With r2SCAN+rVV10, we obtain for trigonal ordered GaTe0.25Se0.75 (P3m1, no. 156) (+2.4% biaxial strain in (0001), no Poisson relaxation) a calculated smallest direct gap of 0.446 eV.
Calculations on monoclinic K6BiSbO8 (P2, no. 3) with PBE0@PBE yield a calculated smallest direct gap of 3.546 eV.
Calculations on cubic ordered Sn0.125Si0.875 (P-43m, no. 215) with B3LYP yield a calculated smallest direct gap of 1.307 eV.
Calculations on cubic ordered Ge0.5Si0.5O2 (F-43m, no. 216) with HSE06 yield a calculated smallest direct gap of 5.938 eV.
With HSE06+D3(BJ)-ATM, we obtain for ilmenite potassium metaantimonate (under +6.75% shear between [0001] and [11-20]) a calculated smallest direct gap of 4.384 eV.
Calculations on cubic SZO (Pm-3m, no. 221) with GW (G0W0@PBE) yield a calculated smallest direct gap of 5.281 eV.
With PBE0@PBE, we obtain for monoclinic ordered In0.5Al0.5Sb (Cm, no. 8) a calculated smallest direct gap of 1.737 eV.
In experiments on unstrained SiC (3C, F-43m), the smallest direct gap is 6.0 eV (298 K). With HSE06@PBE, we obtain for 2H-SiC (P63mc) (-0.75% uniaxial strain along [11-20]) a calculated smallest direct gap of 5.095 eV.
Calculations on tetragonal Al3Sb2As (I-4m2, no. 119) with PBE yield a calculated smallest direct gap of 0.879 eV.
Calculations on a sheet of PbBi2Te4 with WC yield a calculated smallest direct gap of 1.246 eV.
With PBEsol, we obtain for ScGaN2 (P3m1) (+3% biaxial strain in the (11-20) plane) a calculated smallest direct gap of 1.783 eV.
In experiments on Mg0.25Zn0.75O (alloy, wurtzite, P63mc), the band gap is 3.8 eV (film, 300 K, optical absorption). With HSE06@PBE, we obtain for trigonal ordered Mg0.25Zn0.75O (P3m1, no. 156) (under uniaxial strain of +2% in the [0001] direction) a calculated smallest direct gap of 2.930 eV.
With HSE06@PBE, we obtain for LiSbS3 (R3c) a calculated smallest direct gap of 1.107 eV.
As measured, unstrained CdS (sphalerite, F-43m) has a band gap of 2.42 eV (298 K). With GW (G0W0@PBE), we obtain for zinc-blende CdS (F-43m) (+0.75% biaxial strain in the (111) plane) a calculated smallest direct gap of 1.869 eV.
With HSE06@PBE, we obtain for orthorhombic potassium metasilicate (K2SiO3) (Cmc2_1, no. 36) a calculated smallest direct gap of 5.681 eV.
Calculations on tetragonal Hg3STe2 (I-4m2, no. 119) with B3LYP (remark: doubtful: the k-mesh, or the interpolation on it, may be too coarse) yield a calculated smallest direct gap of 0.352 eV.
Calculations on cubic cesium lead tribromide (under uniaxial strain of -1.2% in the [110] direction) with PBEsol yield a calculated smallest direct gap of 1.381 eV.
With PBE, we obtain for trigonal lanthanum yttrium oxide (LaYO3) (P3m1, no. 156) a calculated smallest direct gap of 4.465 eV.
With HSE06@PBE, we obtain for trigonal ordered Sn0.25Ge0.25Si0.5O2 (P3m1, no. 156) a calculated smallest direct gap of 5.036 eV.
Calculations on orthorhombic Y3Sc4GaN8 (Pmmm, no. 47) (under uniaxial strain of -2% in the [100] direction) with HSE06+D3(BJ)-ATM yield a calculated smallest direct gap of 1.073 eV.
With PBEsol, we obtain for Al3P2As (P3m1) (on the lattice of Ga3P2As) a calculated smallest direct gap of 2.375 eV.
Calculations on HfGe2SiO8 (Pm) (on the lattice of HfSn2SiO8) with r²SCAN yield a calculated smallest direct gap of 1.386 eV.
With PBE, we obtain for orthorhombic In2AlN3 (Cmc2_1, no. 36) a calculated smallest direct gap of 0.504 eV.
In experiments on KBr (Fm-3m), the band gap is 7.4 eV. Calculations on rock-salt potassium bromide with HSE06 yield a calculated smallest direct gap of 5.546 eV.